[SevenNet-0 (machine-learned potential)] LaBiO2Se (space group P21/m): formation energy = -2.06 eV per atom
[r²SCAN] Mg3N2 (space group Ia-3): formation energy = -0.92 eV per atom; vs experiment: formation enthalpy = -462 kJ/mol (298 K, Kubaschewski thermochemical tables)
[r2SCAN+rVV10] PtTa2Te2Se4 (space group C2/m): formation energy = -0.65 eV per atom
[rev-vdW-DF2] Hf2STe3 (space group P-3m1): formation energy = -1.04 eV per atom
[SevenNet-0 (machine-learned potential)] Hf2CBi (space group P63/mmc): formation energy = -0.70 eV per atom
[HSE] NbPt2Se3Te3 (space group Cm) (remark: doubtful: it includes the strain energy of another functional's geometry): formation energy = -0.47 eV per atom
[GGA-PBEsol] Al4SnGeTe2 (space group I-4): formation energy = -0.10 eV per atom
[PET-OMat-S (machine-learned potential)] ordered Pd5Se0.5S0.5 (space group P-1): formation energy = -0.09 eV per atom
[r²SCAN] BaZn2Sb2 (space group P-3m1): formation energy = -0.63 eV per atom
[HSE] Sc3CoCu2 (space group P4/mmm) (remark: doubtful: it includes the strain energy of another functional's geometry): formation energy = -0.35 eV per atom
[SevenNet-l3i5 (machine-learned potential)] SrYCuS3 (space group P21/m): formation energy = -1.69 eV per atom
[TM] YHg3 (space group P63/mmc) (remark: doubtful: it includes the strain energy of another functional's geometry): formation energy = -0.45 eV per atom
[r2SCAN+rVV10] Pd2PtB2 (space group C2) (remark: doubtful: it includes the strain energy of another functional's geometry): formation energy = -0.20 eV per atom
[r²SCAN] Gd6MoO12 (space group R-3) (remark: doubtful: it includes the strain energy of another functional's geometry): formation energy = -3.50 eV per atom
[GGA-PBEsol] ordered Co2Si0.75Ge0.25 (space group Pm): formation energy = -0.45 eV per atom
[SG4] Cu3AgMo2Te8 (space group F222) (remark: doubtful: it includes the strain energy of another functional's geometry): formation energy = 0.01 eV per atom
[r²SCAN] Zr2Ir3In2 (space group R-3m): formation energy = -0.73 eV per atom
[DFT-LDA] AgF2 (space group I4/mcm) (remark: doubtful: it includes the strain energy of another functional's geometry): formation energy = -1.22 eV per atom; vs experiment: AgF2 (Pbca): formation enthalpy = -360.1 kJ/mol, or -1.244 eV per atom (at 298 K, from a thermochemical table)
[r²SCAN] MgCu2SiSe4 (space group I-42m): formation energy = -0.65 eV per atom
[HSE] FrAgSnCl4F2 (space group C2): formation energy = -1.63 eV per atom
[SevenNet-l3i5 (machine-learned potential)] BaSrIrO4 (space group Cmcm): formation energy = -1.88 eV per atom
[SG4] Ca3Zn2Ge4 (space group C2/m) (remark: doubtful: it includes the strain energy of another functional's geometry): formation energy = -0.52 eV per atom
[GGA-PBEsol] RbKMnF6 (space group F-43m): formation energy = -2.72 eV per atom
[WC] Pb3Se2S (space group Cmcm) (remark: doubtful: it includes the strain energy of another functional's geometry): formation energy = -0.47 eV per atom